compound, symmetry, system, functional, theoretical smallest direct gap [eV], expt.
O4 Si1 Zr1, No. 216, on the lattice of TiSiO4, PBE0, 7.384, -
calcium mercury oxide Ca3HgO4, No. 123, -, HSE06@PBE, 2.340, -
ZrHfSiO6, P2, +3% uniaxial strain along [010], PBEsol, 4.787, -
hexagonal GaP, -, -, LDA, 1.274, "GaP (P63mc): band gap = 2.19 eV (nanostructure, film, 10 K, photoluminescence excitation)"
yttrium scandium nitride YSc2N3, No. 139, -, BLYP, 0.461, -
GeSi3, P3m1, -, PBEsol0, 1.968, -
B1 Ga2 N3, No. 146, -, HSE06, 3.954, -
rhodium sulfide Rh2S3, No. 167, at 1.5 GPa, vdW-DF, 0.616, "Rh2S3 (Pbcn) at ambient pressure: band gap = 0.8 eV (300 K, thermal activation)"